First-principles data

According to r2SCAN, hexagonal Cu₅Si in No. 189 has a heat of formation of -0.05 eV atom⁻¹.

At the r2SCAN level, the orthorhombic CaNiIn₃(210) surface in No. 62 (spin polarization neglected) shows a work function φ of 3.88 eV.

According to r2SCAN, Li11TiSb5 in Cm has a net magnetic moment μ of 0.00 μ_B/atom.

According to r2SCAN, Sc2Ti2O7 in Fd-3m has a shear modulus of elasticity of 107 GPa and an elastic modulus (E) of 275 GPa.

According to r2SCAN, cubic Cd₂Ru₂O₇ in No. 227 has a heat of formation of -1.21 eV atom⁻¹.

At the r2SCAN level, cubic CaGdHg₂ in No. 225 shows a volume of 26.1 A^3/atom.

According to r2SCAN, hexagonal HfTaAlC in No. 186 has a volume of 15.3 A^3/atom.

At the r2SCAN level, tetragonal CaTiO3 in I4/mcm shows a volume of 11.2 A^3/atom. Experimentally, it has a volume of 11.76 Å³/atom (298 K, diffraction).